- cubic HfRhCoGa (#216), +2.4% shear deformation between [110] and [001]: PBEsol DOS within ~0.2 eV of EF 0.517 states/eV per atom, mean Fermi speed 3.520 10⁵ m/s, spin polarization near EF 28.37 %, largest atomic spin magnetic moment 0.709 μ_B, energy difference ΔE with respect to the unstrained lattice 2.236 meV per atom, shear stress τ 2.095 GPa
- yttrium zirconate pyrochlore, +3.6% uniaxial deformation along [001]: HSEsol calculated lowest direct bandgap 4.327 eV
- trigonal HfZr2Se6 (#163), (0001) biaxial strain, ε = -1%: HLE17 hole effective mass mh* harmonically averaged over directions 0.311 mₑ
- V6WMo (P4/mmm): OFR2 DOS within ~0.2 eV of EF 1.465 states/eV per atom
- orthorhombic CsPbBr3 (Pnma), -0.8% uniaxial strain along [010]: SOGGA11-X onset energy of strong light absorption (abs. coeff. 10/μm) 6.108 eV, optical reflectance for 589 nm light 9.123 %, 589 nm refractive index 1.865, extinction coefficient at 589 nm 0.000, 193 nm refractive index 2.906, extinction coefficient at 193 nm 0.539
- La2Rh2PdSn3 (Amm2): PBEsol formation energy per atom -0.78 eV per atom
- orthorhombic MnFePtPd (#44): HSE06 (remark: doubtful: it relaxed to a cell whose proportions differ from the given one's by over 8%) calculated VBM–CBM gap 0.00 eV
- monoclinic Co2Pd3Pt4 (#12): PET-OMat-S (machine-learned potential) V/N 14.6 A^3/atom
- Sb4SeSTe4 (Pm): HSE06+D3 V/N 30.4 A^3/atom
- YSi2 (P6/mmm), +1% uniaxial strain along [0001]: SevenNet-l3i5 (machine-learned potential) energy difference ΔE with respect to the unstrained lattice 0.664 meV per atom, uniaxial stress (tension positive) 1.103 GPa
- cubic VAu3 (#221), at the lattice parameters of VPt3: MACE-MPA-0 (machine-learned potential) Voigt–Reuss–Hill shear modulus 66.30 GPa, VRH Young's modulus 184.1 GPa, second-order elastic constant C11 316.9 GPa, second-order elastic constant C12 253.7 GPa, second-order elastic constant C44 108.4 GPa, Poisson's ratio (Voigt–Reuss–Hill average) 0.388
- cubic Mg4La4CdHg3In4 (#215), at the lattice parameters of Mg4La4Zn3CdIn4: r²SCAN (remark: doubtful: differences from other cells or methods may come from unequal k-meshes, smearings or other settings) Voigt–Reuss–Hill shear modulus 16.45 GPa, VRH Young's modulus 45.52 GPa, second-order elastic constant C11 81.60 GPa, second-order elastic constant C12 57.06 GPa, second-order elastic constant C44 20.02 GPa
- trigonal TaMo3Se6Te2 (#156): r2SCAN+D3(BJ) magnetization M 0.06 μB per atom
- B2 cobalt monosilicide, ferromagnetic (001) sheets with alternating magnetization: HSE06 (remark: doubtful: it includes the strain energy of another functional's geometry) energy relative to the ferromagnetically initialized state 203.4 meV per Co atom
- monoclinic RbTiSe2 (#15): PBEsol magnetization M 0.25 μB per atom
- cubic ReNiSn (#216): WC DOS within ~0.2 eV of EF 1.254 states/eV per atom, mean Fermi speed 2.193 10⁵ m/s, spin polarization near EF -41.36 %, largest atomic spin magnetic moment 1.395 μ_B
- tetragonal K2GeBr6 (#87): SevenNet-l3i5 (machine-learned potential) formation energy per atom -1.19 eV per atom
- fluorite-type AuIn2, +0.75% uniaxial deformation along [111]: r2SCAN+SOC V/N 23.5 A^3/atom; vs observed: unstrained AuIn2 (Fm-3m): volume = 22.91 Å³/atom (diffraction)
- hexagonal NdCuPb (#194): SevenNet-0 (machine-learned potential) (remark: not the ground state) V/N 24.7 A^3/atom
- orthorhombic Ga2TaSbO8 (#65), pressurized to 6 GPa: PBEsol V/N 10.6 A^3/atom
- monoclinic CoPS3 (cobalt thiophosphate) (#12): rev-vdW-DF2 DOS within ~0.2 eV of EF 0.429 states/eV per atom
- cubic Rh (elemental rhodium) (#225), +2.4% uniaxial deformation along [111]: r²SCAN unit-cell edge length a 3.819 Å, ρ_calc 12.28 g/cm^3, ⟨dNN⟩ 2.675 Å, smallest first-neighbour distance of rhodium 2.675 Å, maximum first-shell bond length around rhodium 2.726 Å, average transverse strain -0.453 %; vs observed: unstrained Rh (fcc, Fm-3m): a = 3.804 Å (298 K), density = 12.5 g/cm³ (298 K)
- CaYPTe (R3m), on the lattice of CaLaPTe: SevenNet-0 (machine-learned potential) bulk modulus B 43 GPa
- orthorhombic TaW7 (#65): rev-vdW-DF2 formation energy per atom -0.05 eV per atom
- monoclinic C6H4ClNO (#4), (100) biaxial strain, ε = +2%: rev-vdW-DF2 calculated VBM–CBM gap 0.69 eV
- monoclinic SeBr3 (#8), pressurized to 3 GPa: HSE06+D3 calculated lowest direct bandgap 2.262 eV
- monoclinic InSbSTe2 (#8): HSE06 (remark: doubtful: it includes the strain energy of another functional's geometry) formation energy per atom 0.07 eV per atom
- trigonal Ag7Cu2Sn3 (#156): PET-OMat-S (machine-learned potential) Voigt–Reuss–Hill shear modulus 6.66 GPa, VRH Young's modulus 19.41 GPa, second-order elastic constant C11 84.40 GPa, second-order elastic constant C12 82.17 GPa, second-order elastic constant C13 49.81 GPa, second-order elastic constant C33 127.7 GPa
- monoclinic NbMoCr3C2 (#8), +2% [001] uniaxial strain, lateral dimensions fixed: HSE06 calculated VBM–CBM gap 0.00 eV
- In3GaAs3Bi (P4/mmm): PET-OMAD-S (machine-learned potential) (remark: without LO-TO splitting) ω_max(Γ) 199 cm-1
- trigonal V2MoS2Se4 (#156): r2SCAN+rVV10 magnetization M 0.22 μB per atom
- ZrPd2In (Fm-3m): WC V/N 17.5 A^3/atom